Task: estimate the DFT-PBEsol result for strontium selenide (SrSe3) [P-421m].
Answer: elastic stiffness coefficient c33 71.80 GPa, elastic stiffness coefficient c44 26.85 GPa, ν (Hill average) 0.233, polycrystalline longitudinal elastic wave velocity v_l 3.729 km s⁻¹, aggregate shear-wave velocity V_S 2.200 km s⁻¹ and Debye characteristic temperature from elastic data 249.5 K

Q: What does DFT (LDA) give for V3Ni2 intermetallic [I4/mmm] (+1% uniaxial strain parallel to [001])?
A: The density of states within about 0.2 eV of the Fermi energy is 0.919 states/eV per atom.

Task: estimate the DFT-PBEsol result for Re6AlGe [Pm-3].
Answer: K_0 310 GPa

Q: What does DFT-r2SCAN give for barium calcium zinc germanide (BaCaZn2Ge2) [P-3m1]?
A: The density of states within about 0.2 eV of the Fermi energy is 0.164 states/eV per atom, the ħω_p (directional average) is 1.514 eV, the free-carrier plasma energy in the ab plane is 1.751 eV, the product of resistivity and electron mean free path, averaged over directions is 86.78 10⁻¹⁶ Ω m² and the bulk resistivity × MFP, basal plane is 67.54 10⁻¹⁶ Ω m².

Q: What does DFT-r2SCAN give for ScInN2 [P3m1] (-4.5% uniaxial strain along [1-100])?
A: The E_strain is 13.50 meV/atom and the uniaxial stress (+ tensile, − compressive) is -6.022 GPa.

Q: What does r²SCAN+D3(BJ)-ATM give for alpha-cristobalite germanium oxide (biaxially strained by +2% in the (110) plane) (remark: without LO-TO splitting)?
A: The ω_max(Γ) is 948 1/cm.
As measured, unstrained GeO2 (rutile, P42/mnm) has a highest zone-centre phonon of 870 cm⁻¹ (single crystal, nonpolarized backscattering Raman).

Task: estimate the DFT-PBEsol result for Li2CrOF5 [Cm].
Answer: K_0 41 GPa

Q: What does LDA+U give for copper(II) metasilicate [Pmma] (-1.5% uniaxial strain parallel to [010]) (remark: not the ground state)?
A: The maximum site-projected spin moment is 0.695 μ_B.

Task: estimate the DFT (LDA) result for KNa2P [Pmmn] (+1.5% biaxial strain in the (001) plane).
Answer: theoretical lowest direct bandgap 0.381 eV

Task: estimate the DFT (LDA) result for MoCo2 intermetallic [Cmcm].
Answer: density of states within about 0.2 eV of the Fermi energy 1.144 states/eV per atom

Q: What does DD-r²SCANH give for 2H-WS2 [P63/mmc] (+1% uniaxial strain along [1-100])?
A: The theoretical E_gap is 1.49 eV.
Measurements on unstrained WS2 (layer-type, P63/mmc) find a band gap of 1.35 eV.

Q: What does PET-OMAD-S (machine-learned potential) give for CaCd2Sb2 [P-3m1] (at 4 GPa)?
A: The volume is 25.7 Å^3/atom.
In the lab, CaCd2Sb2 (P-3m1) at ambient pressure shows a volume of 28.44 Å³/atom (diffraction).

Task: estimate the DFT-HSE06 result for SrSbAs2 [C2/m] (remark: doubtful: it includes the strain energy of another functional's geometry).
Answer: formation energy per atom -0.59 eV per atom

Task: estimate the DFT-r2SCAN result for Ga3AlAs2Bi2 [Cmm2] (remark: without LO-TO splitting).
Answer: ω_max(Γ) 320 1/cm

Task: estimate the DFT-HSE06 result for WAl intermetallic [I41/amd].
Answer: theoretical E_gap 0.00 eV

Q: What does DFT-r2SCAN give for SrLaNb2O6 [I-42m]?
A: The density of states within about 0.2 eV of the Fermi energy is 0.359 states/eV per atom.